DFT results

* Mg3SiTe (No. 129): r2SCAN+rVV10 bulk elastic modulus 28 GPa
* YPtIn4 (Cmcm): r²SCAN bulk elastic modulus 83 GPa
* BeB (R-3m): GGA-PBE bulk elastic modulus 182 GPa
* ThIr2Ge2 (No. 129): r²SCAN bulk elastic modulus 189 GPa
* LiPt4Zn3 (No. 123): r²SCAN bulk elastic modulus 158 GPa
* NiIr (No. 141): GGA-PBE bulk elastic modulus 280 GPa
* Sc3Cr2O3Cl9 (No. 147): r2SCAN+rVV10 bulk elastic modulus 33 GPa
* LaPdSn (Pnma): r²SCAN bulk elastic modulus 81 GPa
* RbSn2Ta3O10 (No. 38): r²SCAN bulk elastic modulus 92 GPa
* Sc2MgCu2 (C2/m), no spin: r²SCAN bulk elastic modulus 65 GPa
* ReGaGe (No. 129): r²SCAN bulk elastic modulus 204 GPa
* LuBeC (No. 131): r²SCAN bulk elastic modulus 133 GPa
* WO2Cl2 (No. 62): r2SCAN+rVV10 bulk elastic modulus 33 GPa
* LaAuSb (P63/mmc): r2SCAN+rVV10 bulk elastic modulus 74 GPa
* Y2MgCu2 (No. 127): GGA-PBE bulk elastic modulus 62 GPa
* Pd6BeZn2Tl (No. 129): r²SCAN bulk elastic modulus 159 GPa
* Ge2SiO6 (Pmc21): r2SCAN+rVV10 bulk elastic modulus 84 GPa
* HgIn2Te4 (No. 121): r2SCAN+rVV10 bulk elastic modulus 30 GPa; vs observed: bulk modulus 29.9 GPa (defect stannite, single crystal, 77 K or room temperature, ultrasonic pulse superposition)
* TaVCN (No. 160): r²SCAN bulk elastic modulus 304 GPa
* FeCo2Zn (No. 225): r²SCAN bulk elastic modulus 180 GPa
* RbNaPb2S3 (No. 9): r2SCAN+rVV10 bulk elastic modulus 15 GPa
* rock-salt VC (Fm-3m): GGA-PBE bulk elastic modulus 308 GPa
* W2MnB6 (No. 63): GGA-PBE bulk elastic modulus 284 GPa
* Tm2TeO6 (No. 148), spin-paired calculation: r2SCAN+rVV10 bulk elastic modulus 21 GPa
* Heusler Ni2NbGa: r²SCAN bulk elastic modulus 203 GPa
* AgPdF6 (No. 2): r²SCAN bulk elastic modulus 36 GPa
* Zr2HgGe2Te2 (I4/mmm): r²SCAN bulk elastic modulus 34 GPa
* CsCl-type FeSi: GGA-PBE bulk elastic modulus 238 GPa; vs observed: bulk modulus 225 GPa (powder, experimental equation of state to 67 GPa)
* ordered K0.5Na0.5Br (No. 166): GGA-PBE bulk elastic modulus 16 GPa
* Ba5P4 (No. 64): r2SCAN+rVV10 bulk elastic modulus 39 GPa
* VCr3N (No. 123): r²SCAN bulk elastic modulus 159 GPa
* Na5Zr2F13 (No. 12): r²SCAN bulk elastic modulus 51 GPa